Computed values

Calculations on RuSi [P213] (in the unit cell of NiSi) with GGA-PBE yield a computed minimum direct band gap of 0.299 eV. Experiment gives unstrained RuSi (P213) a band gap of 0.26 eV (electrical transport).
With PBE+D3(BJ), we obtain for Ge4S5Te3 [Pm] a formation enthalpy of -0.18 eV/atom.